Computed values

wurtzite BP (space group P63mc), +2.25% biaxial strain in the (11-20) plane / GFN1-xTB (tight binding) / volume: 12.4 Å³/atom; vs experiment: unstrained BP (F-43m): volume 11.77 Å³/atom (diffraction)